First-principles data

SnSSe, As substituting for Se in a sheet, 14.3% As | PBEsol (remark: doubtful) | work function: 5.84 eV
Si2AsP, freestanding sheet | LDA | formation energy: -0.06 eV per atom
PbCdSe2(1 0 0) slab [Pmn2_1], 6.1 Å thick layer | r2SCAN | ionization potential: 5.06 eV
LiBiBr4 [C2/m], freestanding sheet, 2L | PBE+D3(BJ) | cleavage energy: 0.21 J/m²
Ge3C [P-6m2], (11-20) surface, 5.5 Å film | PBE+D3(BJ) (remark: doubtful) | density of states within about 0.2 eV of the Fermi level: 0.220 states/eV per atom
Tl2CdGeTe4(1 0 0) slab [I-42m], 12.5 Å thick layer | PW91 | electron affinity: 4.36 eV
AgInSe2 [P4/nmm] | PET-OMat-S (machine-learned potential) (remark: without LO-TO splitting) | highest zone-center phonon frequency: 185 cm⁻¹ [experiment: AgInSe2 (I-42d): highest zone-centre phonon 219 cm⁻¹ (single crystal, polarised far-infrared reflectivity at room temperature)]
SiGe(1 0 0) slab [Ama2], 5.9-Å-thick slab passivated with hydrogen | PBE0@PBE | ionization potential: 5.40 eV
LaYTa2O8 [P2], neutral O interstitial, 24-atom cell | HSE06@PBE | theoretical widest gap near the Fermi level: 5.724 eV | theoretical gap between filled and empty levels: 5.724 eV
Sr2CaTeO6 [P21/c], N substituting for O (site 3 of 3), 4.17% N | PBE | net spin moment of the cell: 1 μB | largest spin moment on one atom: 0.881 μB
Bi3Fe3S8 [R-3m] | PBE | lattice constant a: 7.705 Å | lattice constant c: 18.88 Å | density: 5.393 g/cm³ | mean distance to the nearest neighbour: 2.447 Å | mean distance from Fe to its 4 nearest neighbours: 2.413 Å
Ti4NbN5 [C2/m], neutral Va_N (next to 1 Nb and 5 Ti), 30-atom supercell, referenced to the pure elements | PET-MAD-S 1.6 (machine-learned potential) | formation energy: 2.26 eV
B6P5N [P31m] | r2SCAN | mean electron effective mass: 0.33 electron masses
zinc blende GaN [F-43m] | PBEsol | volume: 11.4 Å³ per atom [experiment: GaN (P63mc): volume 11.52 Å³/atom (diffraction)]
Al3Ag [Pm-3m] | PBE | density of states within about 0.2 eV of the Fermi level: 0.341 states/eV per atom | mean Fermi velocity: 12.94 10⁵ m/s
Tl2VCS [P-6m2], (11-20) surface, 6.9 Å film | PBEsol | net magnetic moment: 0.19 μB per atom
TiS2 [I-42d] | PBE | formation energy: -1.12 eV per atom [experiment: TiS2 (A (low-temperature solid), P-3m1): formation enthalpy -407.1 kJ/mol (298 K)]
rhombohedral CrBr3, freestanding sheet, 1L | HSEsol | largest spin moment on one atom: 3.105 μB
Sr2VO4, film, in (001) orientation,, around 13 Å in thickness | LDA | density of states within about 0.2 eV of the Fermi level: 0.365 states/eV per atom | spin polarisation near the Fermi level: 80.03 % | largest spin moment on one atom: 0.537 μB
AlBAs2(1 1 0) slab [C2/m], 10.5 Å thick layer | PBE | mean distance to the nearest neighbour: 2.077 Å | distance between the film's outermost nuclei: 10.06 Å | shortest distance between two atoms: 1.934 Å
SrCaO2(11-20) slab [P-6m2], 5.1 Å thick layer | PBE+D3(BJ) | electron affinity: 1.63 eV
ZnHgSeTe(11-20) slab [R3m], 4.3 Å thick layer | PBEsol | theoretical band gap: 1.81 eV
Ga3PSb2 [Imm2], (010) surface, 6.3 Å film | PBE (remark: doubtful: the gap is so narrow that the bands may be crossed or inverted) | theoretical smallest direct gap: 0.359 eV
Mg3ZnSi4N8 [P1], neutral Va_N (site 2 of 8), 32-atom host supercell | PBEsol | largest shift of a host atom: 0.139 Å